| crystal | symmetry | experiment | theory | remark | net magnetic moment μ [μ_B/atom] |
|---|---|---|---|---|---|
| delafossite CuFeO2 | R-3m | saturation moment per atom 1.25 μB (delafossite, rhombohedral, powder, in a saturating field, 8 K, pulsed-field magnetization) | BLYP | in its own antiferromagnetic order | 0.00 |
| B20 chromium monosilicide | - | - | HSE06 | - | 0.29 |
| CuSO4·5H2O | P-1 | - | r²SCAN+rVV10 | - | 0.05 |
| austenitic Ni2MnGa | - | saturation moment per atom 1.05 μB | LAK | - | 1.39 |